| Crystal | Space group | Case | Method | Remark | Calculated smallest direct gap [eV] | experimental value |
|---|---|---|---|---|---|---|
| InAl3PAs3 | P3m1, no. 156 | - | HISS | - | 2.203 | - |
| Pb3Sn2S2Te3 (010) | Cm, no. 8 | slab thickness = 8.7 Å | HISS+SOC | - | 1.134 | - |
| BaS3 (100) | Aea2, no. 41 | slab thickness = 3.4 Å | LDA | - | 0.893 | BaS3 (P-421m): optical gap = 2.6 eV (give or take 0.1, at room temperature, from a Tauc plot of transmittance, on a polycrystalline film) |
| antifluorite Li2S | Fm-3m | - | HSE06@PBE | - | 5.407 | - |
| SrTiN2 | - | thin (100)-oriented layer, thickness ≈ 10 Å, Hf substituted for the outermost Ti | PBEsol | - | 1.003 | - |
| CoAlCl6 | C2, no. 5 | atomically thin sheet, layer count 3 | rVV10 | - | 1.284 | - |
| ordered Bi2S2.5Se0.5 (010) | C2/m, no. 12 | slab thickness = 8.1 Å | SCAN | - | 0.920 | - |
| RbScHgBr6 | P312, no. 149 | - | HSEsol | - | 3.119 | - |
| Na2TiO3 (001) | C2/c, no. 15 | slab thickness = 10.0 Å | HSE12s | - | 4.956 | - |
| ordered Cs0.5Rb0.5Au | Amm2, no. 38 | - | N12 | doubtful: the gap is so narrow that the bands may be crossed or inverted | 0.120 | - |
| ZnTa2O6 (001) | P42/mnm, no. 136 | slab thickness = 18.3 Å | AM05 | - | 2.326 | bulk ZnTa2O6 (Pbcn): band gap = 4.36 eV |
| MgNb2S4 (001) | Pnnm, no. 58 | slab thickness = 8.4 Å | r2SCAN | - | 0.164 | - |
| Ba2MgBi2 (100) | Cmc21, no. 36 | slab thickness = 9.9 Å | HSE06 | - | 0.801 | - |
| Sr2Pb | Pnma, no. 62 | - | HISS+SOC | - | 0.226 | - |
| LiSeAsS | Cm, no. 8 | - | TASK | - | 0.755 | - |
| La2Ti2O7 | - | (110) film, about 12 Å thick (on the ordered crystal's own axes), with Se for the outermost O | LDA+SOC | - | 2.684 | - |